{"compound": "B2 IrAl", "space_group": "Pm-3m", "method": "SCAN", "average volume per atom [A^3/atom]": 13.1}
{"compound": "C14 ScMn2", "space_group": "P63/mmc", "method": "BEEF-vdW", "average volume per atom [A^3/atom]": 14.9}
{"compound": "Rb2CO3", "space_group": "P21/c", "method": "r²SCAN", "average volume per atom [A^3/atom]": 18.1, "experimental value": "volume 17.98 Å³/atom (diffraction)"}
{"compound": "beta-alumina (NaAl11O17)", "method": "MS2", "average volume per atom [A^3/atom]": 10.5, "experimental value": "volume 10.53 Å³/atom (diffraction)"}
{"compound": "Ni", "space_group": "Fm-3m", "method": "HSEsol", "average volume per atom [A^3/atom]": 10.4, "experimental value": "volume 10.94 Å³/atom (293 K, diffraction)"}
{"compound": "CaMgSi", "space_group": "Pnma", "method": "r2SCAN+D4", "average volume per atom [A^3/atom]": 22.6, "experimental value": "volume 22.93 Å³/atom (296 K, diffraction)"}
{"compound": "CsPbI2Br", "space_group": "Pnma", "method": "revTPSS", "average volume per atom [A^3/atom]": 46.4, "experimental value": "CsPbI2Br (P21/m): volume 48.16 Å³/atom (295 K, diffraction)"}
{"compound": "Heusler Mn2VGa", "space_group": "Fm-3m", "method": "AM05", "average volume per atom [A^3/atom]": 11.7, "experimental value": "volume 14.15 Å³/atom (diffraction)"}
{"compound": "Cs3As", "space_group": "P63cm", "method": "HSE", "average volume per atom [A^3/atom]": 48.9, "experimental value": "volume 46.77 Å³/atom (293 K, diffraction)"}
{"compound": "Rb2ZrF6", "space_group": "P-3m1", "method": "DFT-LDA", "average volume per atom [A^3/atom]": 15.7, "experimental value": "volume 17.60 Å³/atom (diffraction)"}
{"compound": "CaZnOS", "space_group": "P63mc", "method": "r2SCAN+D4", "average volume per atom [A^3/atom]": 17.1}
{"compound": "CsTmCdTe3", "space_group": "Cmcm", "method": "DFT-LDA", "average volume per atom [A^3/atom]": 33.9, "experimental value": "volume 36.54 Å³/atom (293 K, diffraction)"}
{"compound": "HfAg", "space_group": "P4/nmm", "method": "GGA-PBEsol", "average volume per atom [A^3/atom]": 18.8}
{"compound": "LiEuPSe4", "space_group": "Ama2", "method": "r²SCAN", "average volume per atom [A^3/atom]": 25.9}
{"compound": "cubic perovskite CsCaCl3", "method": "r2SCAN0", "average volume per atom [A^3/atom]": 31.6}
{"compound": "hexagonal Mn3Ge", "space_group": "P63/mmc", "method": "r2SCAN+D3", "average volume per atom [A^3/atom]": 13.3}
{"compound": "ZrCl4", "space_group": "P2/c", "method": "r²SCAN", "average volume per atom [A^3/atom]": 29.5, "experimental value": "volume 27.82 Å³/atom (diffraction)"}
{"compound": "Li2Pd3B", "space_group": "P4332", "method": "HSE", "average volume per atom [A^3/atom]": 12.9, "experimental value": "volume 12.83 Å³/atom (diffraction)"}
{"compound": "CrB-type ZrPd", "method": "rVV10", "average volume per atom [A^3/atom]": 19.6}
{"compound": "alpha-Bi2O3", "space_group": "P21/c", "method": "BLYP", "average volume per atom [A^3/atom]": 18.7, "experimental value": "volume 16.51 Å³/atom (diffraction)"}
{"compound": "covellite CuS", "space_group": "P63/mmc", "method": "r2SCAN+D4", "average volume per atom [A^3/atom]": 16.5, "experimental value": "volume 17.04 Å³/atom (diffraction)"}
{"compound": "Pb7Bi4Se13", "space_group": "C2/m", "method": "r2SCAN-L", "average volume per atom [A^3/atom]": 30.1, "experimental value": "volume 28.43 Å³/atom (100 K, diffraction)"}
{"compound": "YTe3", "space_group": "Cmcm", "method": "revPBE", "remark": "it relaxed far from the starting structure", "average volume per atom [A^3/atom]": 38.4}
{"compound": "cubic Mg2Si", "method": "GGA-PBE", "average volume per atom [A^3/atom]": 21.5, "experimental value": "volume 21.34 Å³/atom (diffraction)"}